According to r²SCAN, scheelite SrWO$_4$ (under 8 GPa pressure) (remark: without LO-TO splitting) has an ω$_{max}$(Γ) of 954 1/cm. Experiment gives SrWO4 (I41/a) at ambient pressure a highest zone-centre phonon of 921 cm⁻¹ (room-temperature Raman scattering). According to rev-vdW-DF2, GeO (P4/nmm) (under 1.5 GPa pressure) (remark: without LO-TO splitting) has an ω$_{max}$(Γ) of 485 1/cm. At the MACE-MPA-0 (machine-learned potential) level, FeNi$_2$Cu (R3m) (remark: without LO-TO splitting) shows an ω$_{max}$(Γ) of 271 1/cm. At the SevenNet-l3i5 (machine-learned potential) level, MgRe$_4$O$_8$ (R-3m) (remark: doubtful: it relaxed to a cell whose proportions differ from the given one's by over 8%; without LO-TO splitting) shows an ω$_{max}$(Γ) of 777 1/cm.